Calculated properties

Crystal, Space group, System, Functional, Remark, Result, measured
ZnGeO3, Amm2, +3% uniaxial strain along [010], HSEsol, -, calculated minimum direct energy gap 3.187 eV, -
WO3, P-421m, -, vdW-DF-C09, "doubtful: the cells may differ in a second way, such as a distortion that only some of them made, so their differences needn't come from the stated change", calculated minimum direct energy gap 0.983 eV, "WO3 (P21/c): smallest direct gap 3.5 eV (direct optical gap, photoelectrochemical)"
Ni5Al3, Cmmm, +1% biaxial strain in the (100) plane, HSE06, -, lowest zone-center optical phonon frequency (negative if imaginary) 118.2 1/cm, -
Hf3VN, Pm-3m, on the lattice of Hf3TiN, PBEsol+DMFT, -, maximum dynamically screened moment of a d shell in the paramagnetic state 1.277 Bohr magnetons; largest equal-time local magnetic moment of any d shell 2.314 Bohr magnetons; mass enhancement m*/m 1.832, -
ordered Ga0.625Al0.375Sb, P3m1, -, r2SCAN, -, calculated minimum direct energy gap 0.556 eV, -
As2SSe2, C2/m, -, r2SCAN+D3(BJ), -, a 13.72 Å; unit-cell parameter b 3.667 Å; unit-cell parameter c 9.450 Å; mass per unit volume 4.774 g cm⁻³; mean distance to the closest neighbouring atom 2.392 Å; lattice angle β of the conventional cell 95.96 deg, -
SrPbCl2I2, P-1, -, r2SCAN+rVV10, -, hole effective mass (harmonic mean over directions) 1.940 m_0; Voigt–Reuss–Hill shear modulus 8.14 GPa; E_VRH 21.80 GPa; ν_VRH 0.338; longitudinal sound velocity vl (polycrystalline) 2.629 km s⁻¹, -
TiV2Rh9, P-3m1, -, PBEsol, without LO-TO splitting, highest Γ-point phonon frequency 279 1/cm, -
LiCu3, Pmm2, -, optB88-vdW, doubtful, avg. Fermi velocity vF 8.357 10⁵ m/s, -
MgY2SnN4, I-42m, -, N12, -, mean clamped-ion dielectric constant 6.300; long-wavelength index of refraction (isotropic average) 2.510; linear birefringence (e-ray index minus o-ray index) 0.021, -
SrLaAu2P2, P-3m1, -, PBEsol, -, C33 110.6 GPa; C44 39.00 GPa; ν_VRH 0.276; longitudinal sound velocity vl (polycrystalline) 4.142 km s⁻¹; transverse wave speed cT in a polycrystalline solid 2.303 km s⁻¹; θD from elastic constants 271.9 K, -
Ag2ZnPbTe4, I-42m, 3 GPa, r2SCAN, -, relative volume variation -6.003 %, -
TaB, Cmcm, -, r2SCAN, -, longest B bond length in the first coordination shell 1.890 Å, -
Na2LiAg3C6, R32, +1.5% axial strain in the [11-20] direction, r2SCAN+D3(BJ)-ATM, -, mean clamped-ion dielectric constant 3.566; long-wavelength index of refraction (isotropic average) 1.888, -
PtPd2Li, P4/mmm, -, PET-MAD-S 1.6 (machine-learned potential), -, Voigt–Reuss–Hill shear modulus 50.02 GPa; E_VRH 134.4 GPa; C11 175.1 GPa; C12 111.9 GPa; C13 133.0 GPa; C33 190.4 GPa, -
SeS, P1, -1.5% biaxial strain in the (010) plane, HSE06+BSE, -, lowest direct exciton binding energy 0.397 eV, -
beta-AlCo, -, -, HISS, doubtful, volume per atom 10.9 Å³ per atom, -
Sc2SnSe, R-3m, -, LDA, -, volume per atom 21.0 Å³ per atom, -
NiO (nickel oxide), R-3m, "uniaxial [1-100] strain of -3%, laterally clamped", r2SCANh, "doubtful: the step to a band edge, which was taken from another method's bands, may not hold here", calculated VBM–CBM gap 3.98 eV, "unstrained NiO (R-3m): band gap 4.0 eV (powder, O K-edge x-ray emission and absorption)"
ScZrTi2P2, I4mm, -, r2SCAN+rVV10, -, formation enthalpy -1.28 eV per atom, -
SnNi3Ge2, P6/mmm, -, PET-OMat-S (machine-learned potential), -, formation enthalpy -0.26 eV per atom, -
Ag3AuTeSe, R3, -, mBEEF, doubtful: it includes the strain energy of another functional's geometry, mixing enthalpy with respect to R32 Ag3AuSe2 and R32 Ag3AuTe2 -8.517 meV/atom, -
ordered Sc2P0.5As0.5Bi, P2/m, 1 GPa, MS-B86bl, -, mean density of states in a window of roughly ±0.2 eV centred on EF 0.244 states/eV per atom, -
HfPtPd2, P4/mmm, -, r2SCAN, -, θD from elastic constants 338.5 K, -
CsNCO, R3m, -, HSE06, -, mass per unit volume 2.627 g cm⁻³; mean distance to the closest neighbouring atom 1.690 Å; a 4.777 Å; unit-cell parameter c 16.78 Å; average distance from the Cs site to its 6 nearest neighbors 3.186 Å, -
thortveitite-type yttrium disilicate, -, -, HSE06, -, calculated VBM–CBM gap 6.55 eV, -
CaNiGeH, P4/nmm, -, rev-vdW-DF2, doubtful: it includes the strain energy of another functional's geometry, formation enthalpy -0.57 eV per atom, -
Ti2TaV3C4, C2, -, r2SCAN, -, mean density of states in a window of roughly ±0.4 eV centred on EF 0.426 states/eV per atom; largest normal-mode wavenumber at the simulation cell's Brillouin-zone center 765.5 1/cm; mixing enthalpy with respect to Immm TiTa2C2 and Immm TiV2C2 17.92 meV/atom, -
Zn2AlBiO6, R3, "-3% (11-20) biaxial strain, out-of-plane dimension fixed", r2SCAN, -, mean distance to the closest neighbouring atom 1.923 Å; shortest center-to-vertex distance in the Zn coordination polyhedron 1.960 Å, -
Au6InSn, P-6m2, -, MACE-MPA-0 (machine-learned potential), without LO-TO splitting, highest Γ-point phonon frequency 132 1/cm, -
K2PdH2, I4/mmm, -, PBEsol, -, calculated minimum direct energy gap 1.139 eV, -
GaAgTe4, P2/m, 1 GPa, HSE06, -, volume per atom 27.5 Å³ per atom, -